DFT results

NaCdF₃ in R3c, rhombohedral, -2% strain applied along the [11-20] axis; DFT-LDA; calculated direct band gap: 3.176 eV
SrNiPdAlSi in Pma2; DFT (PBEsol); DOS within ~0.4 eV of E_F: 0.617 states/eV per atom
MgLi₂GeS₄ in I-42m, tetragonal; DFT (PBEsol) (remark: doubtful); hole effective mass (harmonic mean over directions): 1.527 m0
MoWC₂ in P-6m2, hexagonal; MACE-MPA-0 (machine-learned potential); incompressibility: 428 GPa [measured: Mo0.5W0.5C (alloy, P-6m2): bulk modulus 399.9 GPa (in situ high-pressure XRD)]
MnZn₃Pt₁₂ in Im-3m, cubic; r2SCAN meta-GGA; magnetic moment: 0.28 μB per atom
Sc₄CdCu₂Zn in R-3m, rhombohedral; DFT-LDA; DOS within ~0.2 eV of E_F: 0.891 states/eV per atom
LiPtNiGa in F-43m, cubic; RPA@r2SCAN (remark: doubtful: it includes the strain energy of another functional's geometry); enthalpy of formation: -0.57 eV/atom
Ti4MnSe8 in R-3m; TASK; magnetic moment: 0.53 μB per atom
Mg2HfSbO6 in R3; rMS-RPBEl (remark: doubtful: the average over energy may be far from the value at the Fermi level itself, and can even change the other way); DOS within ~0.2 eV of E_F: 0.416 states/eV per atom
Cd₂SnS₃ in Immm, orthorhombic; SevenNet-l3i5 (machine-learned potential); enthalpy of formation: -0.47 eV/atom
CdSb₂S₄ in R-3m, rhombohedral; r2SCAN+D3(BJ); enthalpy of formation: -0.44 eV/atom
TiTaCo₅Pt in Pmm2, orthorhombic; HSE06 hybrid DFT; calculated band gap: 0.00 eV
Sn₂N₂BrI in Pmm2, orthorhombic; rev-vdW-DF2; density: 5.668 g/cc; nearest-neighbor distance averaged over all atoms: 2.380 angstrom; a-axis length: 3.678 angstrom; lattice parameter b: 4.151 angstrom; c-axis lattice parameter: 9.063 angstrom; average of the 4 shortest interatomic distances from the Sn site: 2.194 angstrom
niobium pentafluoride in P4/n, tetragonal, at a pressure of 6 GPa; r2SCAN+D3(BJ); calculated band gap: 5.35 eV
NpPt in Cmcm, +2% biaxial strain in the (001) plane; r2SCAN meta-GGA; atomic volume: 23.6 A^3/atom
C₁₆H₆Cl₂N₄ in P2₁/c, monoclinic, at a pressure of 6 GPa; r2SCAN+D4; hole effective mass (harmonic mean over directions): 1.678 m0
Ti₃VO₈ in Immm, orthorhombic; DFT (PBEsol); atomic volume: 10.2 A^3/atom
CoTi2O4 in Fd-3m; DFT (PBEsol) (remark: doubtful); atomic volume: 10.5 A^3/atom
Mg₄Ag₂Au₄InGa in P2/m, monoclinic; r2SCAN meta-GGA; average of the 14 shortest interatomic distances from the Ga site: 3.020 angstrom
Zr₂AuAl₃ in R-3m, rhombohedral; SOGGA11; DOS within ~0.2 eV of E_F: 0.724 states/eV per atom
Al2SiO5 in Pnnm, +5.4% shear strain between [100] and [001]; DFT (PBEsol); hole effective mass (harmonic mean over directions): 3.189 m0; E_strain: 7.617 meV atom⁻¹; τ: 4.185 GPa
BaYLiTe₃ in P2₁/m, monoclinic; HSE06 hybrid DFT (remark: doubtful); hole effective mass (harmonic mean over directions): 0.615 m0
Cu₂CdSiS₄ in I-42m, tetragonal; PET-OMAD-S (machine-learned potential) (remark: without LO-TO splitting); highest optical phonon frequency at Γ: 504 1/cm
Sn₄SbAs₂ in Fmm2, orthorhombic; HSE12s; DOS within ~0.4 eV of E_F: 0.290 states/eV per atom